Computed values

Within r²SCAN+rVV10, Mn4S5Zn in P3m1 is found to have an atomic volume of 20.7 A^3/atom.
B6W in C222_1 was studied in DFT (PBE), where its atomic volume equals 7.8 A^3/atom.
Within r²SCAN+rVV10, LaNi2O6Sb in P6_3/m is found to have an atomic volume of 13.2 A^3/atom.
In the lab, Cl6Cs2W (Fm-3m) shows a volume of 29.87 Å³/atom (293 K, diffraction). Within DFT (PBE), vacancy-ordered double perovskite Cl6Cs2W is found to have an atomic volume of 33.1 A^3/atom.
In the lab, Si2Sr (P4332) shows a volume of 23.04 Å³/atom (diffraction). alpha-Si2Sr was studied in r²SCAN+rVV10, where its atomic volume equals 23.1 A^3/atom.
Cs2AgCoBr6 in Fm-3m was studied in r²SCAN+rVV10, where its atomic volume equals 29.6 A^3/atom.
AsP in P2_13 was studied in DFT (PBE), where its atomic volume equals 21.9 A^3/atom.
Experiment gives CoF6Zr (R-3) a volume of 15.07 Å³/atom (diffraction). rhombohedral CoF6Zr in R-3 was studied in r2SCAN meta-GGA, where its atomic volume equals 15.0 A^3/atom.
Within r2SCAN meta-GGA, Ca3Sb5Ta in P6_3/mcm is found to have an atomic volume of 26.7 A^3/atom.
CuF4Fe in I4/mcm was studied in r2SCAN meta-GGA, where its atomic volume equals 10.7 A^3/atom.
Within r2SCAN meta-GGA, BaFe2O2S2 in C2/m is found to have an atomic volume of 20.9 A^3/atom.
Within r2SCAN meta-GGA, Co3Ni4Y12 in R3 is found to have an atomic volume of 23.6 A^3/atom.
Within r²SCAN+rVV10, CsNO2 in P3_121 is found to have an atomic volume of 19.9 A^3/atom.
CuIMnS in I2_12_12_1 was studied in HSE06 hybrid DFT, where its atomic volume equals 25.5 A^3/atom.
AlCa2Rh3 in P6_3/mmc (spin-paired calculation) was studied in r2SCAN meta-GGA, where its atomic volume equals 17.7 A^3/atom.
Measurements on AgK2Sb (C2221) find a volume of 33.97 Å³/atom (diffraction). AgK2Sb in Cmcm was studied in r²SCAN+rVV10, where its atomic volume equals 33.3 A^3/atom.
AuBa2N in P6_3/mmc was studied in r2SCAN meta-GGA, where its atomic volume equals 28.3 A^3/atom.
Within r²SCAN+U, F9K2Ni2 in P-3m1 is found to have an atomic volume of 13.8 A^3/atom.
Hf2S5Sn in P3m1 was studied in DFT (PBE), where its atomic volume equals 28.6 A^3/atom.
La3NbS6 in R-3c (spin-paired calculation) was studied in r²SCAN+rVV10, where its atomic volume equals 22.4 A^3/atom.
Within DFT (PBE), Ti2ZnB2 in P-6m2 is found to have an atomic volume of 12.1 A^3/atom.
Within r²SCAN+U, AgF6Ni in P-1 is found to have an atomic volume of 12.1 A^3/atom.
Within DFT (PBE), TiIrSn in F-43m is found to have an atomic volume of 19.9 A^3/atom.
Within r2SCAN meta-GGA, Al6Fe4Ga2Gd in Immm is found to have an atomic volume of 14.6 A^3/atom.